DFT results

Q: What does DFT-PBEsol give for Sn4Au2PdCo (No. 12) (biaxially strained by -0.8% in the (100) plane)?
A: The V/N is 19.7 A^3/atom.

Q: What does DFT-HSE06 give for Zn5Ag (No. 189)?
A: The V/N is 15.2 A^3/atom.

Task: estimate the BEEF-vdW result for C12H36Cl12O6S6Tc3 (P-1).
Answer: V/N 14.7 A^3/atom

Task: estimate the rigid-ion Morse (force field) result for Zr3Ba4O10 (No. 139) (pressurized to 8 GPa).
Answer: V/N 15.0 A^3/atom

Q: What does vdW-DF-C09 give for rock-salt RbF?
A: The V/N is 21.8 A^3/atom.
Measurements on it find a volume of 22.43 Å³/atom (diffraction).

Task: estimate the MACE-MPA-0 (machine-learned potential) result for MnNF (No. 31) (pressurized to 8 GPa).
Answer: V/N 10.9 A^3/atom

Q: What does rVV10 give for IrMnO4 (No. 10) (biaxially strained by -1% in the (100) plane)?
A: The V/N is 11.4 A^3/atom.

Q: What does r²SCAN-L give for AuSi (No. 194)?
A: The V/N is 18.4 A^3/atom.

Task: estimate the PET-OMat-S (machine-learned potential) result for Rh4MoTi5 (No. 123).
Answer: V/N 15.1 A^3/atom

Q: What does DFT-r2SCAN give for In5C3N (No. 186)?
A: The V/N is 16.8 A^3/atom.

Q: What does DFT-PBEsol give for chalcopyrite CdSnAs2 (I-42d) (+0.75% biaxial strain in the (110) plane)?
A: The V/N is 28.3 A^3/atom.

Q: What does DFT-r2SCAN give for Na2AgTlF6 (R3) (-1% biaxial strain in the (11-20) plane)?
A: The V/N is 14.7 A^3/atom.

Task: estimate the DFT-r2SCAN result for NiMo2Si2 (C2/m) (-1% uniaxial strain along [001]).
Answer: V/N 13.2 A^3/atom

Q: What does DFT-PBEsol give for VZnO3 (No. 15) (ferromagnetic order)?
A: The V/N is 10.6 A^3/atom.

Q: What does DFT (LDA) give for PbGe2SSe2 (No. 44)?
A: The V/N is 22.6 A^3/atom.

Q: What does DFT-r2SCAN give for Zr4Ni4LiAg (P4/mnc)?
A: The V/N is 16.5 A^3/atom.

Q: What does HSE03 give for Ir2CoFe13 (No. 123)?
A: The V/N is 12.7 A^3/atom.

Q: What does DFT-PBEsol give for UFe4Al8 (I4/mmm)?
A: The V/N is 14.0 A^3/atom.

Task: estimate the PBEsol+D3 result for bct In.
Answer: V/N 24.6 A^3/atom
In experiments on it, the volume is 26.14 Å³/atom (diffraction).

Task: estimate the DFT-r2SCAN result for zinc-blende TaN (F-43m).
Answer: V/N 13.3 A^3/atom
In experiments on TaN (P6/mmm), the volume is 11.28 Å³/atom (diffraction).

Task: estimate the sX-LDA result for Li2RaTiSe4 (I-42m).
Answer: V/N 25.5 A^3/atom

Task: estimate the r²SCAN+D3(BJ) result for WReS2Se2 (P-6m2).
Answer: V/N 19.5 A^3/atom

Q: What does r²SCAN+rVV10 give for Al4CuCo5 (No. 123)?
A: The V/N is 11.2 A^3/atom.

Task: estimate the PET-OMAD-S+D3(BJ) (machine-learned potential) result for In3Ga2AlP6 (Pm) (at 6 GPa).
Answer: V/N 20.6 A^3/atom

Q: What does rev-vdW-DF2 give for NbRe3S2Se6 (P-6m2)?
A: The V/N is 20.0 A^3/atom.

Q: What does DFT-r2SCAN give for ZrPt5Ag2 (I4/mmm)?
A: The V/N is 16.3 A^3/atom.

Q: What does PET-OMat-S (machine-learned potential) give for AlAuTe2 (No. 122)?
A: The V/N is 30.9 A^3/atom.

Task: estimate the DFT-PBEsol result for TlK2CsCl4 (No. 10).
Answer: V/N 33.3 A^3/atom

Q: What does DFT-r2SCAN give for GaZnTa4C2 (No. 187)?
A: The V/N is 14.3 A^3/atom.

Task: estimate the rVV10 result for C12H20CoN2O12 (No. 12) (pressurized to 1.5 GPa).
Answer: V/N 8.6 A^3/atom
As measured, C12H20CoN2O12 (C2/m) at ambient pressure has a volume of 9.18 Å³/atom (293 K, diffraction).

Task: estimate the MEAM (force field) result for Al3Fe5 (No. 65) (uniaxially strained by -0.75% along [001]).
Answer: V/N 12.2 A^3/atom

Task: estimate the DFT-PBEsol result for ZnHgCd4Te6 (No. 156).
Answer: V/N 33.0 A^3/atom